| compound | symmetry | case | method | remark | result | experiment |
|---|---|---|---|---|---|---|
| hcp Cr | P6$_{3}$/mmc | - | GGA-PBE | - | mean atomic volume 11.9 A^3/atom | Cr (Im-3m): volume = 11.99 Å³/atom (diffraction) |
| tetragonal Cs$_{2}$SiCl$_{2}$F$_{4}$ | I4/mmm | - | r2SCAN meta-GGA | doubtful | m$_{h}$* (harmonic average over directions) 2.185 m₀ | - |
| tetragonal In$_{2}$GaSbAs$_{4}$ | I$\bar{4}$ | - | PET-OMAD-S (machine-learned potential) | without LO-TO splitting | maximum zone-center phonon frequency (no LO-TO splitting) 227 cm⁻¹ | - |
| cubic LaFe$_{2}$ | Fd$\bar{3}$m | spins antiparallel between neighbouring (001) planes | GGA-PBEsol | - | theoretical energy band gap 0.00 eV | - |
| Ga2PAs | Cm | - | GLLB-SC | - | theoretical lowest direct bandgap 1.647 eV | GaP0.5As0.5 (alloy, F-43m): smallest direct gap = 2.04 eV (polycrystal, 1e+17 carriers per cm³, 300 K, electroreflectance) |
| inverse Heusler Ti$_{2}$CoSi | - | biaxial ε$_{∥}$ = +2%, (001) plane | LDA (VWN) | - | net magnetization 0.74 μB/atom | - |
| hcp Cu | P6$_{3}$/mmc | at 6 GPa | GGA-PBE | - | lowest zone-centre optic mode frequency (negative when imaginary) 113.1 cm⁻¹ | - |
| orthorhombic LuGaPAs | Pmm2 | biaxial ε$_{∥}$ = +1.6%, (010) plane | GGA-PBEsol | - | lowest zone-centre optic mode frequency (negative when imaginary) 52.43 cm⁻¹ | - |
| tetragonal InAlBi$_{2}$ | P$\bar{4}$m2 | +2.4% (001) biaxial strain, out-of-plane dimension fixed | GGA-PBE | - | average nearest-neighbor distance 2.890 Å; shortest Bi nearest-neighbour distance 2.858 Å; longest Bi–X distance (X = first-shell neighbor) 2.988 Å | - |
| FeSe2 | Pnnm | on the lattice of FeTe2 | MS2 | - | net magnetization 0.63 μB/atom | - |
| rhombohedral BiScO$_{3}$ | R3c | - | LAK | - | theoretical energy band gap 3.67 eV | - |
| tetragonal Au$_{2}$HgGeS$_{4}$ | I$\bar{4}$2m | - | GGA-PBEsol | - | E$_{f}$ -0.09 eV per atom | - |
| trigonal In$_{6}$P$_{3}$As$_{2}$Sb | P3m1 | - | GFN1-xTB (tight binding) | - | mean atomic volume 28.2 A^3/atom | - |
| monoclinic CoNi$_{2}$B$_{3}$ | C2/m | at 3 GPa | r2SCAN meta-GGA | - | unit-cell parameter a 7.222 Å; lattice parameter b 2.890 Å; unit-cell parameter c 8.883 Å; crystallographic density D$_{x}$ 7.479 g/cm³; average nearest-neighbor distance 1.922 Å; shortest B nearest-neighbour distance 1.772 Å | - |
| Ti2CO | R-3m | +1% biaxial strain in the (11-20) plane | LAK | - | theoretical energy band gap 0.00 eV | - |
| tetragonal LaCuOS | P4/nmm | [110] axis strained uniaxially by +3% | GGA-PBEsol | - | total (electronic + ionic) dielectric constant 22.3 | - |